DFT results

At the DFT-LDA level, Pt₄Pd₆LiNi (I4/mmm, #139) shows a magnetic moment per atom of 0.1 μB/atom.
At the HSE06 hybrid DFT level, B₃P₂Sb (Imm2, #44) (under 6 GPa) shows a computed band-gap energy of 1.1 eV.
According to LC-ωPBE, Be₃Hg₂ZnS₆ (P3m1, #156) has a computed min. direct gap of 6.363 eV.
According to rev-vdW-DF2, fluorite-type platinum dialuminide (Fm-3m, #225) (-2.4% uniaxial strain parallel to [111]) has an electronic DOS in a window of about ±0.2 eV centered on the Fermi energy of 0.400 states/eV per atom, a ⟨v_F⟩ of 9.705 10⁵ m/s, a ΔE vs. the undeformed cell of 3.627 meV atom⁻¹ and a tension-positive uniaxial stress of -2.759 GPa.
According to DFT (PBEsol), HfPdCuIn (F-43m) (+3% biaxial strain in the (110) plane) (remark: without LO-TO splitting) has a highest-frequency Γ mode without LO–TO splitting of 170 cm^-1.
At the r²SCAN+D3(BJ) level, Lu₂PbF₂ (R-3m, #166) shows an electronic DOS in a window of about ±0.2 eV centered on the Fermi energy of 0.417 states/eV per atom.
According to PET-MAD-S 1.6 (machine-learned potential), Ca₃NBi (P6₃/mmc, #194) (cell parameters taken from Ca₃NSb) has a frequency of the lowest Γ-point optical mode (negative values denote imaginary frequencies) of 61.31 cm^-1.
At the DFT (PBEsol) level, Lu₂OSeF₂ (R-3m, #166) (remark: without LO-TO splitting) shows a highest-frequency Γ mode without LO–TO splitting of 530 cm^-1.
According to r²SCAN+SOC, NbPd₃ (P6₃/mmc, #194) has a formation energy per atom of -0.4 eV/atom.
According to DFT (PBEsol), Hf2SSeTe2 (Imm2) has a formation energy per atom of -0.9 eV/atom.
According to r²SCANh, RbCs₂As (Fm-3m, #225) has a computed band-gap energy of 1.2 eV.
At the r2SCAN meta-GGA level, CsBrF2 (Pnnm) (+1.5% biaxial strain in the (010) plane, other dimensions held) shows a frequency of the lowest Γ-point optical mode (negative values denote imaginary frequencies) of 25.93 cm^-1, a mean clamped-ion dielectric constant of 2.232 and an isotropically averaged refractive index n(λ → ∞) of 1.494.
According to SCAN, Fr₂KScI₆ (Fm-3m, #225) (remark: doubtful: it includes the strain energy of another functional's geometry) has a formation energy per atom of -1.7 eV/atom.
According to DFT (PBEsol), Cs₄SSe (R-3m, #166) has a G_VRH of 5.78 GPa, an E_Hill of 15.32 GPa, a C11 of 21.77 GPa, a C12 of 10.58 GPa and a C13 of 11.52 GPa.
According to HISS, MgHg₃ZnTe₅ (R3m, #160) (-2.4% uniaxial strain parallel to [11-20]) has a computed min. direct gap of 0.785 eV, a ΔE vs. the undeformed cell of 3.037 meV atom⁻¹ and a tension-positive uniaxial stress of -1.221 GPa.
According to r2SCAN meta-GGA, scandium fluoride (ScF₃) (P-3m1, #164) has a frequency of the highest optical mode at Γ in the computed cell of 577.8 cm^-1.
At the HSE06 hybrid DFT level, Lu₂TiO₅ (C2/c, #15) shows a computed band-gap energy of 4.7 eV.
At the GW (G₀W₀@r²SCAN) level, IGZO (InGaZnO₄) (R3m, #160) shows a computed band-gap energy of 3.2 eV. Measurements on InGaZnO4 (R-3m) find a band gap of 3.27 eV (powder, optical gap).
According to MACE-MPA-0 (machine-learned potential), HgZn₃Se₂Te₂ (R3m, #160) (+1% uniaxial strain parallel to [1-100]) has a ΔE vs. the undeformed cell of 0.433 meV atom⁻¹ and a tension-positive uniaxial stress of 0.492 GPa.
At the DFT-LDA level, Rb₂ZnGeSe₄ (I-42m, #121) shows a frequency of the lowest Γ-point optical mode (negative values denote imaginary frequencies) of 57.56 cm^-1.
According to r2SCAN meta-GGA, Li₂AuBr (Fm-3m, #225) has a hole effective mass m_h* harmonically averaged over directions of 0.210 m₀, a C11 of 82.43 GPa, a C12 of 2.91 GPa and a C44 of -4.63 GPa.
At the PET-MAD-S 1.6 (machine-learned potential) level, CaLaPS (R3m) shows an average volume per atom of 26 Å³/atom.
At the HSE06 hybrid DFT level, Sr₄SnSe₅ (R-3m, #166) shows an average volume per atom of 30 Å³/atom.
At the r2SCAN meta-GGA level, Ag₂HgGeTe₄ (I-4, #82) (+0.75% equibiaxial strain in (001)) shows a cell length a of 6.470 Å, a c-axis lattice parameter of 12.41 Å, a mass per unit volume of 6.389 g/cm^3, an average nearest-neighbor distance of 2.697 Å, a min. Ge–1NN distance of 2.628 Å and a largest Ge–ligand distance in the first coordination shell of 2.628 Å.